{"formula": "TlMnVF7", "sg": "No. 63", "xc": "PBE+U", "volume per atom [Å³ per atom]": 14}
{"formula": "NiZnSn2", "sg": "No. 164", "xc": "LDA", "bulk modulus [GPa]": 105}
{"formula": "Ca4PBiO", "sg": "I4mm", "xc": "MACE-MPA-0 (machine-learned potential)", "elastic modulus C44 [GPa]": 31.05}
{"formula": "ordered In0.4Ga0.2Al0.4P", "sg": "No. 160", "case": "uniaxial strain ∥ [1-100]: +1.2%", "xc": "PBEsol", "remark": "without LO-TO splitting", "highest optical phonon frequency at Γ [cm^-1]": 449}
{"formula": "NbAs", "sg": "No. 109", "experiment": "a = 3.454, c = 11.684 Å (tetragonal, powder, 300 K, synchrotron XRD), density 7.93 g/cm³ (tetragonal)", "xc": "PBEsol", "cell length a [Å]": 3.438, "c [Å]": 11.59, "D_calc [g cm⁻³]": 8.133, "average distance from each atom to its closest neighbor [Å]": 2.602, "shortest Nb–X distance (X in the first shell) [Å]": 2.602, "longest Nb bond length in the first coordination shell [Å]": 2.608}
{"formula": "AlBP2", "sg": "No. 156", "case": "in the unit cell of GaBP2", "xc": "PET-MAD-S 1.6 (machine-learned potential)", "minimum optical phonon frequency ω_min at the Γ point (imaginary modes negative) [cm^-1]": 136.5}
{"formula": "ordered CsCaCl2.5Br0.5", "sg": "No. 65", "xc": "PBEsol", "CBM effective mass [m0]": 0.37}
{"formula": "ordered In0.4Ga0.2Al0.4Sb", "sg": "No. 8", "case": "biaxial ε∥ = -1.5%, (001) plane", "xc": "PBEsol", "volume per atom [Å³ per atom]": 30}
{"formula": "ZrTaC", "sg": "R3m", "xc": "SevenNet-0 (machine-learned potential)", "volume per atom [Å³ per atom]": 15}
{"formula": "Sn2NTe", "sg": "Pmm2", "xc": "PBEsol", "D(E) averaged from about 0.2 eV below to about 0.2 eV above EF [states/eV per atom]": 0.387}
{"formula": "W3VS7Se", "sg": "No. 156", "xc": "r²SCAN", "D(E) averaged from about 0.4 eV below to about 0.4 eV above EF [states/eV per atom]": 0.110, "spin polarization P close to the Fermi level [%]": -45.14, "largest atomic spin magnetic moment [μ_B]": 0.997}
{"formula": "Fe2CrCGe", "sg": "No. 63", "xc": "PBE", "total magnetic moment per atom [Bohr magnetons per atom]": 0.6}
{"formula": "ordered Ga0.875Al0.125N", "sg": "No. 156", "xc": "PBEsol", "calculated minimum vertical band gap [eV]": 2.057}
{"formula": "Gd2CuO4", "sg": "No. 139", "xc": "PBEsol", "remark": "doubtful", "D(E) averaged from about 0.2 eV below to about 0.2 eV above EF [states/eV per atom]": 0.111, "spin polarization P close to the Fermi level [%]": 14.37}
{"formula": "Re4As6S3", "sg": "No. 160", "case": "uniaxial strain ∥ [11-20]: -1%", "xc": "PBEsol", "mean transverse normal strain [%]": 0.250}
{"formula": "HfGe3", "sg": "I4/mmm", "xc": "MACE-MPA-0 (machine-learned potential)", "ΔHf [eV per atom]": -0.2}
{"formula": "B-Nb2O5", "sg": "No. 15", "case": "uniaxial strain ∥ [010]: +0.8%", "experiment": "unstrained Nb2O5 (phase not stated): electron mass 3 m_e (density-of-states)", "xc": "r²SCAN", "CBM effective mass [m0]": 1.24}
{"formula": "delta-NbN", "experiment": "a = 4.37 Å (NaCl type), density 8.36 g/cm³ (cubic, theoretical (X-ray) density)", "xc": "PBE", "cell length a [Å]": 4.410, "D_calc [g cm⁻³]": 8.280, "average distance from each atom to its closest neighbor [Å]": 2.205, "shortest Nb nearest-neighbor distance [Å]": 2.205}
{"formula": "FePtPd2Ni4", "sg": "No. 25", "case": "biaxial ε∥ = +1%, (010) plane", "xc": "PET-OMat-S (machine-learned potential)", "volume per atom [Å³ per atom]": 13}
{"formula": "WReO6", "sg": "Pmma", "case": "+3% uniaxial strain along [100]", "xc": "r²SCAN", "D(E) averaged from about 0.4 eV below to about 0.4 eV above EF [states/eV per atom]": 0.134}
{"formula": "RbCuMnF6", "sg": "No. 2", "xc": "r²SCAN", "total magnetic moment per atom [Bohr magnetons per atom]": 0.0}
{"formula": "LiCuCl2", "sg": "No. 166", "case": "at p = 12 GPa", "xc": "PW91", "volume per atom [Å³ per atom]": 14}
{"formula": "TaMnFe4", "sg": "No. 187", "xc": "PBE", "total magnetic moment per atom [Bohr magnetons per atom]": 1.7}
{"formula": "WTe2", "case": "two-dimensional crystal, uniaxially strained in-plane by +1.6%, normal to a shortest lattice vector, remaining dimensions unchanged", "xc": "PW91", "E_vac − E_CBM [eV]": 3.8}